Calculated properties

Task: estimate the MACE-MPA-0+D3(BJ) (machine-learned potential) result for Sr6PbSnO2 (#123).
Answer: volume 26.7 Å³ per atom

Task: estimate the GGA-PBEsol result for Zr4Al3C6 (#194) (5 GPa).
Answer: volume 11.9 Å³ per atom

When Sn (I41/amd) is measured, the volume is 27.06 Å³/atom (298 K, diffraction).
Q: What does PET-OMat-S (machine-learned potential) give for Sn (#221)?
A: The volume is 29.4 Å³ per atom.

Q: What does GGA-PBEsol give for InGa5P3As3 (#8) (-1.5% biaxial strain parallel to (001))?
A: The volume is 21.8 Å³ per atom.

Task: estimate the GFN1-xTB (tight binding) result for W2Mo2SSe7 (Cm).
Answer: volume 19.1 Å³ per atom

Task: estimate the GGA-PBEsol result for Y4Ga3AlN8 (#156).
Answer: volume 14.4 Å³ per atom

Q: What does r²SCAN give for CuAl5 (#164) (uniaxial [0001] strain of -4.5%)?
A: The volume is 15.0 Å³ per atom.

In experiments on PtSe2 (P-3m1), the volume is 20.18 Å³/atom (diffraction).
Task: estimate the PBE+D3(BJ) result for 1T-PtSe2 (#164).
Answer: volume 19.7 Å³ per atom

Q: What does optB88-vdW give for NbW (#65)?
A: The volume is 17.0 Å³ per atom.

Experimentally, LaScO3 (Pnma) at ambient pressure has a volume of 13.31 Å³/atom (diffraction).
Q: What does GGA-PBEsol give for LaScO3 (#156) (16 GPa)?
A: The volume is 12.3 Å³ per atom.

Task: estimate the vdW-DF-cx result for SiGe (#156).
Answer: volume 22.1 Å³ per atom

Task: estimate the GGA-PBEsol result for AuSbS2 (P3m1) (at 0.5 GPa).
Answer: volume 24.9 Å³ per atom

Task: estimate the GGA-PBE result for NaAg (#227).
Answer: volume 21.8 Å³ per atom

Task: estimate the GGA-PBE result for Li2SnWS6 (#146).
Answer: volume 22.3 Å³ per atom

Task: estimate the PET-OMat-S (machine-learned potential) result for CaZrNi4Ge4 (#12) (+1% biaxial strain parallel to (100)).
Answer: volume 15.9 Å³ per atom

Task: estimate the rigid-ion Morse (force field) result for SrCaTi2O6 (#107) (remark: doubtful).
Answer: volume 11.7 Å³ per atom